First-principles data

hexagonal ZrI₃ (space group #193)
functional: rev-vdW-DF2
remark: has imaginary modes
volume: 38.4 Å³ per atom
observed: volume 37.78 Å³/atom (diffraction)

γ′-Ni₃Al (space group #221)
functional: rev-vdW-DF2
volume: 11.2 Å³ per atom

MoAl5 (space group P6322)
functional: rev-vdW-DF2
volume: 15.4 Å³ per atom
observed: volume 15.43 Å³/atom (diffraction)

TaN (space group P-62m)
functional: rev-vdW-DF2
volume: 11.4 Å³ per atom
observed: volume 11.34 Å³/atom (diffraction)

monoclinic ZrCl₄ (space group #13)
functional: rev-vdW-DF2
remark: has imaginary modes
volume: 27.8 Å³ per atom
observed: volume 27.82 Å³/atom (diffraction)

cubic NiAl (space group #221), CsCl prototype
functional: RPBE
volume: 12.4 Å³ per atom
observed: volume 11.96 Å³/atom (diffraction)

cubic Sc₄C₃ (space group #220)
functional: rev-vdW-DF2
volume: 13.2 Å³ per atom

hexagonal RuB (space group #187)
functional: rev-vdW-DF2
volume: 10.1 Å³ per atom

rutile-type VF₂
functional: rev-vdW-DF2
remark: has imaginary modes; open d shells are described poorly without a U
volume: 12.4 Å³ per atom
observed: volume 12.44 Å³/atom (diffraction)

cubic NiSi₂ (space group #225)
functional: rev-vdW-DF2
volume: 13.4 Å³ per atom
observed: volume 13.17 Å³/atom (diffraction)

orthorhombic Mo₄P₃ (space group #62)
functional: rev-vdW-DF2
volume: 14.4 Å³ per atom
observed: volume 14.33 Å³/atom (diffraction)

orthorhombic MoBr₂ (space group #64)
functional: rev-vdW-DF2
volume: 29.0 Å³ per atom